{"compound": "Au5Pt3", "space_group": "Cmmm, #65", "method": "PET-MAD-S 1.6 (machine-learned potential)", "remark": "doubtful: it relaxed to a cell whose proportions differ from the given one's by over 8%", "volume [Å³ per atom]": 16.8}
{"compound": "CuPdSrGe2", "space_group": "I-4m2, #119", "method": "MACE-MPA-0 (machine-learned potential)", "shear modulus (Hill average) [GPa]": 29.03, "Young's modulus (Hill average) [GPa]": 76.23, "elastic constant C11 [GPa]": 117.5, "elastic constant C12 [GPa]": 25.02, "elastic constant C13 [GPa]": 57.01, "elastic constant C33 [GPa]": 99.76}
{"compound": "Cu2LiMg3", "space_group": "P4/mmm, #123", "system": "on the lattice of Mg3LiAg2", "method": "PBEsol", "density of states within about 0.2 eV of the Fermi level [states/eV per atom]": 0.361}
{"compound": "AlCuPtY3Mg3", "space_group": "P-6, #174", "method": "MACE-MPA-0 (machine-learned potential)", "bulk modulus [GPa]": 61}
{"compound": "Ag2MnMgCs2S4", "space_group": "C222, #21", "method": "SevenNet-0+D3(BJ) (machine-learned potential)", "shear modulus (Hill average) [GPa]": 10.18, "Young's modulus (Hill average) [GPa]": 26.49, "Poisson's ratio (Hill average)": 0.302, "longitudinal speed of sound in a polycrystal [km/s]": 2.848, "transverse speed of sound in a polycrystal [km/s]": 1.518, "elastic Debye temperature [K]": 170.6}
{"compound": "Li2TeF6", "space_group": "P312, #149", "method": "WC", "remark": "doubtful: it includes the strain energy of another functional's geometry", "energy relative to the P-31m order with 67% unlike pairs [meV/atom]": 52.05}
{"compound": "Fe3VTa2", "space_group": "R-3m, #166", "method": "vdW-DF2", "density of states within about 0.2 eV of the Fermi level [states/eV per atom]": 1.239, "spin polarisation near the Fermi level [%]": -4.86, "largest spin moment on one atom [μB]": 0.917}
{"compound": "C13H9NSe", "space_group": "P2_12_12_1, #19", "system": "at 4 GPa", "method": "HISS", "calculated smallest direct gap [eV]": 3.187}
{"compound": "Co4LaCaGe4", "space_group": "P4/mmm, #123", "method": "PET-OMat-S (machine-learned potential)", "elastic constant C44 [GPa]": 67.02, "Poisson's ratio (Hill average)": 0.261, "longitudinal speed of sound in a polycrystal [km/s]": 4.991, "transverse speed of sound in a polycrystal [km/s]": 2.838, "elastic Debye temperature [K]": 366.3}
{"compound": "ZnCu2SiTe3S", "space_group": "Pc, #7", "method": "PET-MAD-S 1.6+D3(BJ) (machine-learned potential)", "formation energy [eV per atom]": -0.31}
{"compound": "Zr2TiCr2N5", "space_group": "R3m, #160", "method": "r²SCAN", "magnetic moment [μB per atom]": 0.46}
{"compound": "AsInO3", "space_group": "Pnma, #62", "method": "PBEsol", "formation energy [eV per atom]": -1.43}
{"compound": "C14H8S6", "space_group": "P2_1/c, #14", "system": "at 2 GPa", "method": "HSE06+D3(BJ)", "remark": "without LO-TO splitting", "highest zone-center phonon [cm⁻¹]": 3317}
{"compound": "ZnLi2GeS4", "space_group": "I-42m, #121", "method": "HSE06", "volume [Å³ per atom]": 19.8, "lab value": "ZnLi2GeS4 (Pc): volume 19.84 Å³/atom (296 K, diffraction)"}
{"compound": "moganite (SiO2)", "system": "-3% uniaxial strain along [100]", "method": "BKS (force field)", "remark": "doubtful", "energy relative to the unstrained cell [meV/atom]": 3.786, "uniaxial stress, positive in tension [GPa]": -3.252}
{"compound": "Hg2PbSeTe2", "space_group": "Cm, #8", "method": "WC", "hole mass (harmonic mean over directions) [m_e]": 0.608}
{"compound": "Ni7Co5", "space_group": "Cmmm, #65", "method": "r²SCAN", "longitudinal speed of sound in a polycrystal [km/s]": 6.277, "transverse speed of sound in a polycrystal [km/s]": 3.377, "elastic Debye temperature [K]": 511.3}
{"compound": "HgLi2Br4", "space_group": "Ama2, #40", "method": "PBEsol", "energy relative to the I-42m order [meV/atom]": 14.10}
{"compound": "β-In2Se3", "space_group": "R-3m, #166", "method": "HSE06+D3(BJ)", "calculated smallest direct gap [eV]": 1.035, "lab value": "smallest direct gap 1.16 eV (β, in the basal plane, 300 K, optical absorption)"}
{"compound": "SnF2O3S2", "space_group": "P3_121, #152", "method": "r²SCAN+D3(BJ)", "volume [Å³ per atom]": 15.2}
{"compound": "SrBaGeAs2", "space_group": "P2_1, #4", "method": "r²SCAN", "electron effective mass [electron masses]": 0.52}
{"compound": "GeTa2Se4", "space_group": "C2/m, #12", "method": "r²SCAN", "density of states within about 0.2 eV of the Fermi level [states/eV per atom]": 0.404}
{"compound": "In2AgCoNi2", "space_group": "Amm2, #38", "method": "MACE-MPA-0 (machine-learned potential)", "volume [Å³ per atom]": 17.8}
{"compound": "CrTlCs2F6", "space_group": "Fm-3m, #225", "method": "MS-B86bl", "magnetic moment [μB per atom]": 0.30}
{"compound": "Ni12CoFe3", "space_group": "P4/mmm, #123", "method": "r²SCAN+rVV10", "volume [Å³ per atom]": 10.7}
{"compound": "SnMo2Si", "space_group": "R3m, #160", "method": "PET-OMat-S (machine-learned potential)", "volume [Å³ per atom]": 16.9}
{"compound": "Cr2V5Mn", "space_group": "I4/mmm, #139", "method": "HSE06", "formation energy [eV per atom]": 0.34}
{"compound": "β-MnO2", "system": "+0.75% biaxial strain in the (001) plane", "method": "PBEsol", "density of states within about 0.2 eV of the Fermi level [states/eV per atom]": 0.248, "largest spin moment on one atom [μB]": 2.136, "energy relative to the unstrained cell [meV/atom]": 1.389, "mean in-plane stress, positive in tension [GPa]": 3.263, "lab value": "unstrained MnO2 (P42/mnm): ordered moment 2.34 μB (for Mn)"}
{"compound": "BiCeO2Te", "space_group": "P2_1/m, #11", "method": "HSE06", "magnetic moment [μB per atom]": 0.20}
{"compound": "LuHI2", "space_group": "P63/mmc", "system": "-0.8% uniaxial strain along [11-20]", "method": "PET-MAD-S 1.6+D3(BJ) (machine-learned potential)", "energy relative to the unstrained cell [meV/atom]": 0.409, "uniaxial stress, positive in tension [GPa]": -0.718}
{"compound": "dolomite-type MgCdC2O6", "space_group": "R-3, #148", "method": "PBEsol", "formation energy [eV per atom]": -1.78}
{"compound": "L10 NiPd", "space_group": "P4/mmm", "method": "EAM (force field)", "lowest optical phonon at the zone centre (negative if imaginary) [cm⁻¹]": 167.2}